Calculations on Al1 O6 Sc1 Y2 (space group C2/m) with WC yield an average volume per atom of 11.2 Å³ per atom.

Calculations on As1 Ba2 Ge2 P3 (space group C2) with r2SCAN meta-GGA yield an average volume per atom of 26.6 Å³ per atom.

Calculations on Cs2CaZn2S4 (space group C2/m) (+2% uniaxial strain along [010]) with HSE06 hybrid DFT yield an average volume per atom of 27.3 Å³ per atom.

Calculations on lutetium dodecaboride (space group Fm3̄m) with r2SCAN-L yield an average volume per atom of 7.9 Å³ per atom.

With GGA-PBEsol, we obtain for Ag1 Zn5 (space group Cmmm) (+1.2% biaxial strain in the (001) plane) an average volume per atom of 14.5 Å³ per atom.

Calculations on MoAu2 (space group Immm) with r2SCAN+D3(BJ) yield an average volume per atom of 16.3 Å³ per atom.

Calculations on Cu2 S1 Si1 Te3 Zn1 (space group Pc) with PBEsol+D3(BJ) yield an average volume per atom of 22.8 Å³ per atom.

Calculations on Hg2 Mg4 Pd1 (space group R3̄m) with GGA-PBEsol yield an average volume per atom of 20.0 Å³ per atom.

Calculations on Cd3ZnS3Te (space group P3m1) (at 3 GPa) with SG4 yield an average volume per atom of 24.2 Å³ per atom.

Calculations on La5 O12 Si2 (space group C2/m) with SevenNet-0 (machine-learned potential) yield an average volume per atom of 14.5 Å³ per atom.

Calculations on Co4PtNi3 (space group C2/m) (-0.75% biaxial strain in the (100) plane) with EAM (force field) yield an average volume per atom of 11.3 Å³ per atom.

Calculations on Al1 Co3 (space group P4/mmm) with PET-OMat-S (machine-learned potential) yield an average volume per atom of 11.4 Å³ per atom.

With GGA-PBEsol, we obtain for SrY3Mg4 (space group P4/mmm) an average volume per atom of 28.3 Å³ per atom.

As measured, unstrained Ta3N5 (Cmcm) has a volume of 12.73 Å³/atom (diffraction). With PET-OMAD-S (machine-learned potential), we obtain for tantalum(V) nitride (space group Cmcm) (+3% uniaxial strain along [100]) an average volume per atom of 12.8 Å³ per atom.

With r2SCAN meta-GGA, we obtain for Ca3 Cu3 Ga6 Si1 Sn2 (space group C2) (at 3 GPa) an average volume per atom of 18.8 Å³ per atom.

Calculations on Ga1 Mg1 Pt1 (space group P6̄2m) with GGA-PBEsol yield an average volume per atom of 16.7 Å³ per atom.

Calculations on Co1 I3 (space group C2/m) (+0.8% uniaxial strain along [010]) with DFT-LDA yield an average volume per atom of 27.5 Å³ per atom.

With r2SCAN meta-GGA, we obtain for Ta1 W7 (space group P4/mmm) (+1% biaxial strain in the (100) plane) an average volume per atom of 16.4 Å³ per atom.

Calculations on Ag1 Cu2 Sc4 Zn1 (space group R3̄m) with HSE06 hybrid DFT yield an average volume per atom of 18.5 Å³ per atom.

Experiment gives B5H9 (I4mm) a volume of 9.85 Å³/atom (diffraction). Calculations on pentaborane (space group I4mm) with r2SCAN+D3(BJ) yield an average volume per atom of 8.9 Å³ per atom.

Calculations on C₂HBr₅ (space group Pnma) (at 1.5 GPa) with PET-OMat-S+D3(BJ) (machine-learned potential) yield an average volume per atom of 22.6 Å³ per atom.

Calculations on F1 H5 Rb2 Sn1 (space group I4mm) (+0.75% uniaxial strain along [100]) with GGA-PBEsol yield an average volume per atom of 16.9 Å³ per atom.

In experiments on unstrained O12 Sc6 W1 (R-3), the volume is 11.64 Å³/atom (diffraction). With GGA-PBEsol, we obtain for O12 Sc6 W1 (space group R3̄) (-1% uniaxial strain along [1-100]) an average volume per atom of 11.2 Å³ per atom.

Experiment gives Cu3Sn (Cmcm) a volume of 14.29 Å³/atom (293 K, diffraction). With GGA-PBEsol, we obtain for γ-Cu₃Sn (space group Fm3̄m) an average volume per atom of 13.9 Å³ per atom.